[GGA-PBE] orthorhombic B6CeW2 in Immm: ΔH_f = -0.51 eV/atom
[r2SCAN+rVV10] ZrI3 in P63/mcm: ΔH_f = -1.11 eV/atom; vs lab value: formation enthalpy = -431 kJ/mol (hexagonal)
[r²SCAN] orthorhombic PbS3Zr in Pnma: ΔH_f = -1.36 eV/atom
[r2SCAN+rVV10] triclinic K4S10Sn2Zr3 in P-1: ΔH_f = -1.50 eV/atom
[r2SCAN+U] rhombohedral Al3FeO6 in R32: ΔH_f = -2.94 eV/atom
[r²SCAN] orthorhombic CaPbPd in Pnma: ΔH_f = -0.70 eV/atom
[HSE06] orthorhombic O4TiV in Cmmm: ΔH_f = -2.86 eV/atom
[r²SCAN] rhombohedral As3P in R3: ΔH_f = 0.06 eV/atom
[r2SCAN+U] triclinic Fe4K13O17 in P1: ΔH_f = -1.48 eV/atom
[GGA-PBE] MgZrSb in P4/nmm: ΔH_f = -0.55 eV/atom
[r²SCAN] TiCuAl in Cmcm: ΔH_f = -0.40 eV/atom
[rev-vdW-DF2] Hg4TeI2 in C2: ΔH_f = -0.12 eV/atom
[GGA-PBE] orthorhombic BC3Y in Pbam: ΔH_f = -0.25 eV/atom
[r2SCANh] tetragonal Li4SiS4 (lithium orthothiosilicate) in I-42m: ΔH_f = -1.31 eV/atom
[r²SCAN] tetragonal NTaW in P4/nmm: ΔH_f = -0.83 eV/atom
[r2SCAN+rVV10] tetragonal ordered Hg0.2Zn0.8S in I-4: ΔH_f = -0.81 eV/atom
[GGA-PBEsol] monoclinic Ba2F3O3V in Cm: ΔH_f = -3.25 eV/atom
[r²SCAN] orthorhombic CuGaPt in Imm2: ΔH_f = -0.38 eV/atom
[r²SCAN] tetragonal Cu2KO4Y in P4/mmm: ΔH_f = -1.89 eV/atom
[r2SCAN+rVV10] cubic FK3Te in Pm-3m: ΔH_f = -1.97 eV/atom
[r²SCAN] trigonal RbAlMo2O8 (rubidium aluminum molybdate) in P-3: ΔH_f = -2.44 eV/atom
[r2SCAN+rVV10] orthorhombic CuSiO3 (copper metasilicate) in Pmma: ΔH_f = -2.10 eV/atom
[r2SCAN+U] orthorhombic F7NiRh in C2221: ΔH_f = -1.79 eV/atom
[PBE+U] monoclinic Ni4O5 in C2/m: ΔH_f = -0.93 eV/atom
[GGA-PBE] tetragonal BaCr2P2 in I4/mmm: ΔH_f = -0.69 eV/atom
[r²SCAN] orthorhombic B4Ir5Tm2 in Fmmm: ΔH_f = -0.83 eV/atom
[r²SCAN] tetragonal CoCuRbS2 in I-4m2: ΔH_f = -0.75 eV/atom
[r²SCAN] Sc5Cl4F11 in P4/mmm: ΔH_f = -3.75 eV/atom
[GGA-PBE] Li2FeSiO4 in Pmn21: ΔH_f = -2.12 eV/atom
[r²SCAN] KBF4 in P4/n: ΔH_f = -3.23 eV/atom; vs lab value: KBF4 (Pnma): formation enthalpy = -1882 kJ/mol, or -3.251 eV/atom (298.15 K, National Bureau of Standards critical evaluation of thermochemical measurements)
[r²SCAN] tetragonal NaNiSn in P4/nmm: ΔH_f = -0.14 eV/atom
[rev-vdW-DF2] monoclinic Mg(OH)Cl (magnesium hydroxychloride) in P21/m: ΔH_f = -1.96 eV/atom; vs lab value: Mg(OH)Cl (phase not stated): formation enthalpy = -191.3 kcal/mol, or -2.074 eV/atom (298 K)